Computed values

MgGeF6 (R-3, rhombohedral)
functional: r²SCAN
magnetic moment: 0.00 μ_B/atom

PbV2O6 (C2/m, monoclinic)
functional: r²SCAN+U
magnetic moment: 0.00 μ_B/atom

YScTe2S2 (P1, triclinic)
functional: r²SCAN
B0: 44 GPa

CaLaC4 (I41/amd, tetragonal)
functional: r²SCAN
enthalpy of formation: -0.23 eV/atom

PtGe2 (Pnnm, orthorhombic)
functional: r²SCAN
magnetic moment: 0.00 μ_B/atom

Ti(SeO3)2 (P21/c, monoclinic)
functional: r²SCAN+rVV10
volume: 14.1 Å^3/atom
expt.: volume 13.75 Å³/atom (diffraction)

Pd5CdAs (P4/mmm, tetragonal)
functional: r²SCAN
magnetic moment: 0.00 μ_B/atom

LiYMg18Se20 (P3m1, trigonal)
functional: HSE06
theoretical min. direct gap: 0.91 eV

ordered NiTe0.5S1.5 (P21, monoclinic)
functional: r²SCAN+rVV10
enthalpy of formation: -0.32 eV/atom

W2Ir2InGa (P-4m2, tetragonal)
functional: r²SCAN
B0: 218 GPa

VOF (P42/m, tetragonal), temperature: 300
functional: Boltzmann equation in PET-OMat, on a structure that the potential relaxed and DFT didn't
ratio of coherences' conductivity κC to total lattice thermal conductivity at 300 K (Boltzmann equation, machine-learned force field): 3.41 %
four-phonon scattering rate normalized to the total rate for heat-carrying phonons at 300 K (BTE with MLP force constants): 5.4 %
phonon mean free path at 50% cumulative lattice thermal conductivity at 300 K (BTE, machine-learning potential): 17.0 nm
BTE-calculated a-axis lattice thermal conductivity κL at T = 300 K using a machine learning potential (MLP): 8.82 W/mK
lattice thermal conductivity along the b axis at 300 K from the Boltzmann transport equation with a machine-learning potential: 8.82 W/mK
c-axis phonon thermal conductivity κph at T = 300 K (Boltzmann transport equation, MLFF): 20.95 W/mK

Tl3MnO4 (P63), temperature: 300
functional: Boltzmann equation in PET-OMat, on a structure that the potential relaxed and DFT didn't
average phonon linewidth-to-frequency ratio at 300 K from the Boltzmann transport equation with a machine-learned interatomic potential: 9.05 %

ThTc3C (Pm-3m, cubic)
functional: r²SCAN+rVV10, with independent particles
extinction coefficient κ of the film at a wavelength of 365 nm: 2.48
Re(ñ) of the film at 365 nm: 3.91

MgNiO2 (R-3m, rhombohedral)
functional: r²SCAN+U
volume: 9.2 Å^3/atom

PbBiFeTiO6 (R3, rhombohedral), (01-12)-oriented surface
functional: r²SCAN+U
surface energy: 0.88 J m⁻²

ordered Mg0.5Zn0.5O (R-3m, rhombohedral)
functional: r²SCAN
magnetic moment: 0.00 μ_B/atom

Tl2TeCl6 (Fm-3m, cubic)
functional: r²SCAN+rVV10
shear modulus μ: 10 GPa
Young's modulus of elasticity: 27 GPa

Na2Mg2Al(PO4)3 (C2, monoclinic)
functional: r²SCAN
electronic contribution to the dielectric constant: 2.16
frequency of the lowest-lying optical mode: 68 cm-1
maximum zone-center phonon frequency with LO-TO splitting: 1200 cm-1
reciprocal effective permittivity for polarons (1/ε∞ − 1/ε0): 0.251

CdCN2 (P63/mmc, hexagonal)
functional: DD-RSH-CAM with spin-orbit coupling
theoretical energy gap: 4.63 eV

Rb2Tl2HgMn5Te8 (P21212), temperature: 300
functional: Boltzmann equation in r²SCAN+rVV10
average frequency-normalised phonon linewidth at 300 K (Boltzmann transport, r2SCAN): 7.47 %
off-diagonal fraction κOD/κL at 300 K (BTE, r2SCAN): 52.98 %

GeB5As4 (I-4, tetragonal)
functional: r²SCAN
enthalpy of formation: 0.02 eV/atom

Be4B6O12Se (I-43m, cubic)
functional: r²SCAN
volume: 8.1 Å^3/atom

CuNi2O4 (Fd-3m)
functional: r²SCAN
mass per unit volume: 6.09 g cm⁻³
decomposition energy (negative if stable): -15 meV per atom
cohesive energy: 4.51 eV/atom
electronic DOS g(EF): 0.62 per eV per atom

CsGe8H (P2/m, monoclinic)
functional: r²SCAN
shear modulus μ: 30 GPa
Young's modulus of elasticity: 73 GPa

Ta3As2 (I4/mmm, tetragonal)
functional: r²SCAN+rVV10
spectral bandwidth of optical hyperbolicity: 0.00 eV
chroma √(a*² + b*²): 2
color coordinate L*: 78
CIELAB a*: -1
b*: 2
lowest plasma energy Ep over electric-field directions: 3.37 eV

LiLuF4 (I41/amd)
functional: r²SCAN
remark: without LO-TO splitting
top zone-centre optical mode: 655 cm-1

Sr4La4Al6WSiO24 (P4mm)
functional: r²SCAN
theoretical energy gap: 2.74 eV

TlCuZrSe3 (Cmcm, orthorhombic), temperature: 900, bands: hse06, carriers: holes, doping: 19
functional: strained cells' levels (r²SCAN, without spin-orbit coupling)
deformation potential constant for holes: 2.4 eV

K3TaSeS3 (R3c)
functional: r²SCAN+rVV10
shear modulus μ: 8 GPa
Young's modulus of elasticity: 21 GPa

Li10Au3Zn4GaAl2As10 (C2)
functional: HSE06
theoretical min. direct gap: 0.95 eV
decomposition energy (negative if stable): 28 meV per atom

Ti3Nb3SbTe13 (R3m, rhombohedral)
functional: r²SCAN+rVV10
magnetic moment: 0.00 μ_B/atom

SiC2 (R-3m)
functional: r²SCAN
enthalpy of formation: 0.73 eV/atom